DFT results

Compound	Space group	System	measured	Functional	Remark	Result
β-Sn	I41/amd	-	-	r²SCAN	-	density of states within about 0.2 eV of the Fermi level 0.447 states/eV per atom; mean Fermi velocity 13.27 10⁵ m/s
ReWSe₄	P6̄m2	at 3 GPa	-	LDA	-	density of states within about 0.2 eV of the Fermi level 0.506 states/eV per atom; largest spin moment on one atom 0.000 μB
LaAlO₃ (LAO)	I4/mcm	+3% biaxial strain in the (001) plane, other dimensions held	-	PET-MAD-S 1.6+D3(BJ) (machine-learned potential)	-	energy relative to the unstrained cell 25.08 meV/atom; mean in-plane stress, positive in tension 11.50 GPa
spinel CdLu₂S₄	-	-	-	LAK	doubtful: it includes the strain energy of another functional's geometry	formation energy -2.00 eV/atom
ordered Si₀.₅Ge₂.₅N₄	Pm	-1.5% uniaxial strain along [010]	-	GGA-PBEsol	doubtful	hole mass (harmonic mean over directions) 3.095 m_e; energy relative to the unstrained cell 3.478 meV/atom
ZrSeS	-	2D slab, on the lattice of SnSeS	-	GGA-PBEsol	doubtful	ionization energy 6.12 eV
AlMnBi₂O₆	P4/mmm	-	-	LDA	-	spin polarisation near the Fermi level -59.05 %
Pb₃CdO₄	-	2D slab	-	HSE06@PBE	-	theoretical smallest direct gap 2.734 eV
D022 niobium trialuminide	-	at 6 GPa	-	GGA-PBE	-	change in volume -4.230 %
willemite-II silicon nitride	I4̄3d	-	-	PET-OMAD-S (machine-learned potential)	-	lowest optical phonon at the zone centre (negative if imaginary) 266.1 cm⁻¹
SnTiSe₄	-	2D slab	-	revPBE	doubtful	density of states within about 0.2 eV of the Fermi level 0.207 states/eV per atom
ordered MoS₀.₅Se₁.₅	-	2D slab	-	GGA-PBE	doubtful	electron affinity 3.82 eV
PtNbTe₄	P2/m	on the lattice of VPtTe4	-	LAK	-	density of states within about 0.2 eV of the Fermi level 0.592 states/eV per atom
Zn₃CdS₃Se	R3m	-1.5% uniaxial strain along [0001]	-	GGA-PBEsol	-	theoretical smallest direct gap 1.384 eV
Ir₃Hf	Pm3̄m	-	-	r2SCAN+rVV10	-	elastic constant C44 229.2 GPa; Poisson's ratio (Hill average) 0.264; longitudinal speed of sound in a polycrystal 5.139 km/s; transverse speed of sound in a polycrystal 2.909 km/s; elastic Debye temperature 388.6 K
SbGa₃N₄	Pm	-	-	PET-MAD-S 1.6 (machine-learned potential)	-	formation energy -0.15 eV/atom
CdS (cadmium sulphide)	P6₃/mmc	-	-	LDA	doubtful: it includes the strain energy of another functional's geometry	energy relative to the wurtzite structure 123.0 meV/atom
cubic barium stannate	Pm3̄m	started as R3m	-	GGA-PBEsol	-	formation energy -2.31 eV/atom
fluorite TiO2	Fm-3m	-	TiO2 (P42/mnm): volume = 10.39 Å³/atom (300 K, diffraction)	r²SCAN	-	volume 9.2 Å³/atom
AlGa₃In₂N₆	Cm	+1.5% biaxial strain in the (100) plane, other dimensions held	-	GGA-PBEsol	-	hole mass (harmonic mean over directions) 0.268 m_e; energy relative to the unstrained cell 6.514 meV/atom; mean in-plane stress, positive in tension 5.550 GPa
Ti₂Zr₂HfN₅	R3̄m	-	-	SevenNet-l3i5 (machine-learned potential)	-	formation energy -1.72 eV/atom
AlMo	Cmmm	on the lattice of TiMo	-	GGA-PBE	-	mean Fermi velocity 5.056 10⁵ m/s
Co3NiGe4	R3	-0.8% biaxial strain in the (0001) plane	-	GGA-PBE	doubtful: the k-mesh, or the interpolation on it, may be too coarse	density of states within about 0.2 eV of the Fermi level 0.435 states/eV per atom
AlGa₂BAs₄	Pm	-	-	GGA-PBE	-	mean distance from the As site to its first shell of neighbours 2.360 Å
GeSc₂SeTe₃	Imm2	+1.5% uniaxial strain along [001]	-	TPSS	-	theoretical band gap 0.19 eV
Nb₂TaHfN₄	P3m1	P3m1 order with 20% unlike pairs	-	PET-OMat-S (machine-learned potential)	-	energy relative to the P-6m2 order with 40% unlike pairs -5.505 meV/atom
bismuth-V	-	-	Bi (R-3m): volume = 35.38 Å³/atom (diffraction)	revPBE	-	volume 32.1 Å³/atom
ordered AlP₀.₅Sb₀.₅	R3m	at 8 GPa	-	GGA-PBEsol	-	lowest optical phonon at the zone centre (negative if imaginary) 47.91 cm⁻¹
La2PN	P4/mmm	-	-	GGA-PBE	-	shear modulus (Hill average) 53.50 GPa; Young's modulus (Hill average) 133.1 GPa; elastic constant C11 155.0 GPa; elastic constant C12 62.03 GPa; elastic constant C13 42.12 GPa; elastic constant C33 175.8 GPa
Al₂Ga₂P₃As	Cm	+1% uniaxial strain along [001]	-	GGA-PBE	-	mean electron effective mass 0.14 m_e
CoFeRhSi	F4̄3m	-	-	MACE-MPA-0 (machine-learned potential)	without LO-TO splitting	highest zone-center phonon frequency 276 cm-1
PdCo₂RuSi₈	P2/m	-	-	GGA-PBEsol	-	mean distance from the Pd site to its 8 nearest neighbours 2.491 Å